Relaxed structures from a DFT study of Cd on Si's site in Si2ON2 (Cmc21)

They can include metastable forms and reference structures, such as a clean host or a free molecule. Learned potentials proposed many of the starting structures, and made any amorphous part.

A periodic cell (CdN32O16Si31, charge +2), relaxed in r2SCAN with forces of up to 0.46 eV/Å left:
80
Lattice="8.8846 -5.5009 0 -8.8846 -5.5009 0 0 -5.5009 -9.712" pbc="T T T"
Si -2.839 -12.924 -9.683
O 4.397 -12.543 -9.57
Si 7.281 -10.19 -9.566
Si 1.509 -10.037 -9.635
O -0.047 -9.724 -9.552
O -4.399 -12.505 -9.509
O -0.096 -15.347 -9.178
N -1.889 -11.686 -8.953
N -2.573 -8.947 -8.954
N 6.822 -11.7 -8.906
N 1.934 -11.575 -8.949
N -6.081 -10.228 -8.855
N 6.268 -8.941 -8.934
N 2.441 -8.773 -8.923
N -6.562 -11.374 -8.741
Si 1.607 -11.864 -7.279
Si -1.531 -11.838 -7.27
Si -2.869 -9.114 -7.263
Si -1.628 -6.348 -7.267
Si -6.023 -9.288 -7.214
Si 5.997 -9.064 -7.245
Si 2.859 -9.045 -7.248
O -0.036 -6.737 -7.171
O 0.039 -12.186 -7.057
Si 1.502 -6.32 -7.143
O -4.437 -9.519 -7.006
O 4.42 -9.369 -6.998
N 2.519 -13.187 -6.636
N -2.483 -13.054 -6.512
N -1.885 -10.317 -6.522
N 1.963 -10.338 -6.546
N 6.93 -10.328 -6.504
N -2.52 -7.602 -6.507
N 2.484 -7.545 -6.489
N 1.827 -4.84 -6.395
Si 1.631 -10.199 -4.855
Si -6.023 -7.508 -4.91
Si -1.507 -10.168 -4.846
Si -2.881 -7.457 -4.841
Si 2.922 -7.425 -4.833
Si 6.033 -7.38 -4.839
Si -1.624 -4.668 -4.829
Si 1.497 -4.683 -4.755
O 0.064 -9.814 -4.567
O -4.464 -7.195 -4.617
O 4.464 -6.997 -4.592
O -0.058 -4.379 -4.457
N 1.918 -11.777 -4.205
N -1.898 -11.665 -4.078
N -6.389 -8.991 -4.052
N 2.612 -8.958 -4.134
N -2.442 -8.94 -4.071
N 6.355 -8.909 -4.098
N -1.998 -6.185 -4.086
N 1.908 -6.218 -4.09
Si -7.296 -6.357 -2.499
Si 1.525 -6.383 -2.48
Si 2.95 -9.175 -2.447
Si -2.808 -9.101 -2.407
Si -1.638 -6.31 -2.427
Si 7.373 -6.341 -2.41
Si 2.963 -3.609 -2.408
Si -2.843 -3.546 -2.424
O -8.849 -6.744 -2.202
O -4.371 -9.463 -2.141
O 4.498 -9.373 -2.1
O -0.033 -6.704 -2.15
N 1.954 -10.362 -1.868
N -6.379 -7.611 -1.679
N 2.441 -7.617 -1.701
N 6.404 -7.544 -1.66
N -1.938 -4.809 -1.677
N -1.816 -10.294 -1.628
N -2.455 -7.593 -1.642
N 2.185 -5.003 -1.52
Cd 0.326 -9.009 -1.387
Si 2.985 -6.637 -0.428
Si -5.935 -7.345 -0.056
Si -1.617 -4.66 0
Si -2.887 -1.933 -0.004
